monoclinic Dy<sub>2</sub>O<sub>3</sub>; HSE (remark: 4f levels left out); theoretical least direct gap: 5.76 eV; theoretical band gap with spin-orbit coupling: 5.54 eV; vs experiment: Dy2O3 (Ia-3): band gap 4.8 eV, band gap 4.9 eV
pseudowollastonite-type SrSiO<sub>3</sub>; r2SCAN0; theoretical least direct gap: 7.60 eV; density: 3.69 g/cm³; energy above competing phases: -59 meV/atom; vs experiment: density 3.65 g/cm³ (monoclinic)
HfNa<sub>2</sub>Cl<sub>6</sub> (#148); HSE; theoretical least direct gap: 5.57 eV; theoretical band gap with spin-orbit coupling: 5.45 eV
ZrMg<sub>6</sub>S<sub>8</sub> (#225); HSE; theoretical least direct gap: 3.04 eV
AuYBaSe<sub>3</sub> (#63); HSE; theoretical least direct gap: 2.19 eV; theoretical band gap with spin-orbit coupling: 1.89 eV; density: 6.80 g/cm³; energy above competing phases: 25 meV/atom
LiBeBO3 (P21/c); HSE; theoretical least direct gap: 8.34 eV
In3AlAs4 (P-43m); HSE06+D3; theoretical least direct gap: 1.23 eV; theoretical band gap with spin-orbit coupling: 1.11 eV; density: 5.38 g/cm³; energy above competing phases: 9 meV/atom
SnTi<sub>2</sub>CaO<sub>6</sub> (#26); HSE; theoretical least direct gap: 2.80 eV; theoretical band gap with spin-orbit coupling: 2.61 eV; density: 4.89 g/cm³; energy above competing phases: 88 meV/atom
BiN<sub>9</sub> (#2); HSE; theoretical least direct gap: 3.06 eV; theoretical band gap with spin-orbit coupling: 2.46 eV
MgCaSrSi<sub>2</sub>O<sub>7</sub> (#4); HSE; theoretical least direct gap: 6.67 eV; theoretical band gap with spin-orbit coupling: 6.31 eV
NaInSn2 (P212121); r2SCANh; theoretical least direct gap: 0.95 eV; theoretical band gap with spin-orbit coupling: 0.62 eV; density: 5.24 g/cm³; energy above competing phases: 1 meV/atom
Sc<sub>3</sub>BO<sub>6</sub> (#36); HSE; theoretical least direct gap: 5.65 eV
K2W2O7 (P21/c); HSE; theoretical least direct gap: 4.44 eV; theoretical band gap with spin-orbit coupling: 3.80 eV
ZnAg<sub>2</sub>SiTeS<sub>3</sub> (#8); r²SCAN; theoretical least direct gap: 1.19 eV
Ga<sub>2</sub>Zn<sub>2</sub>O<sub>5</sub> (#61); HSE; theoretical least direct gap: 2.97 eV
CaNaBN<sub>2</sub> (#62); HSE; theoretical least direct gap: 3.00 eV
CdPb<sub>2</sub>O<sub>2</sub>I<sub>2</sub> (#12); HSE; theoretical least direct gap: 3.23 eV
Si<sub>2</sub>Te (#63); HSE; theoretical least direct gap: 0.13 eV; theoretical band gap with spin-orbit coupling: 0.12 eV
Cu<sub>3</sub>POSe<sub>3</sub> (#8); HSE; theoretical least direct gap: 1.51 eV; theoretical band gap with spin-orbit coupling: 1.27 eV
SbPO<sub>5</sub>H (#2); HSE; theoretical least direct gap: 3.51 eV
Cu2ZnGeTe2S2 (C2); HSE; theoretical least direct gap: 1.10 eV; theoretical band gap with spin-orbit coupling: 0.97 eV; density: 5.27 g/cm³; energy above competing phases: 66 meV/atom
SrBaSiS<sub>4</sub> (#62); HSE; theoretical least direct gap: 3.94 eV; theoretical band gap with spin-orbit coupling: 3.94 eV
LaTl<sub>3</sub>O<sub>6</sub> (#206); HSE; theoretical least direct gap: 1.34 eV; theoretical band gap with spin-orbit coupling: 1.30 eV
ordered Rb<sub>0.75</sub>Li<sub>0.25</sub>O<sub>2</sub> (#139); HSE; theoretical least direct gap: 0.46 eV; theoretical band gap with spin-orbit coupling: 0.31 eV; density: 3.01 g/cm³; energy above competing phases: 117 meV/atom
LuInO3 (Ibca); HSE; theoretical least direct gap: 3.65 eV; theoretical band gap with spin-orbit coupling: 3.64 eV; density: 8.26 g/cm³; energy above competing phases: 35 meV/atom; vs experiment: LuInO3 (P63cm): density 8.3 g/cm³
LaLuO3 (Pnma); HSE; theoretical least direct gap: 6.33 eV; vs experiment: optical gap 5.6 eV (perovskite)
SrSi<sub>6</sub>N<sub>8</sub> (#44); HSE; theoretical least direct gap: 4.86 eV
beta-CdP<sub>2</sub>; HSE; theoretical least direct gap: 2.30 eV; vs experiment: band gap 2.02 eV (single crystal, 293 K)
InSnSe3 (P-31m); HSE; theoretical least direct gap: 1.29 eV; theoretical band gap with spin-orbit coupling: 0.71 eV
NaClO<sub>4</sub>·2H<sub>2</sub>O (#2); HSE; theoretical least direct gap: 7.67 eV
GaSc<sub>3</sub>O<sub>6</sub> (#148); HSE; theoretical least direct gap: 6.37 eV; theoretical band gap with spin-orbit coupling: 6.26 eV
ilmenite-type VCuO<sub>3</sub> (#148); HSE; theoretical least direct gap: 1.48 eV